{"compound": "Cu2 Sc1 Sn2 Zr1", "space_group": "P3m1", "method": "r²SCAN", "energy of formation [eV per atom]": -0.50}
{"compound": "Al2 Pt1", "space_group": "Pnma", "method": "r²SCAN", "energy of formation [eV per atom]": -0.86, "observed": "Al2 Pt1 (Fm-3m): formation enthalpy = -252 kJ/mol (quoted from the de Boer and Pretorius compilations)"}
{"compound": "Al8 La3 Ti1", "space_group": "R3m", "method": "r²SCAN", "energy of formation [eV per atom]": -0.42}
{"compound": "ordered CaHf0.5Zr0.5N2", "space_group": "P2/m", "method": "r²SCAN", "energy of formation [eV per atom]": -1.79}
{"compound": "In12 La4 Pd1", "space_group": "Im-3m", "method": "r²SCAN", "energy of formation [eV per atom]": -0.64}
{"compound": "Ac1 Ag2 Cl6 Na1", "space_group": "R3", "method": "r2SCAN+rVV10", "energy of formation [eV per atom]": -1.80}
{"compound": "Ga1 Mg1 S4 Sc1", "space_group": "Pnma", "method": "r²SCAN", "energy of formation [eV per atom]": -1.57}
{"compound": "Ag3 As1 Se4", "space_group": "P-43m", "method": "r2SCAN+rVV10", "energy of formation [eV per atom]": -0.03}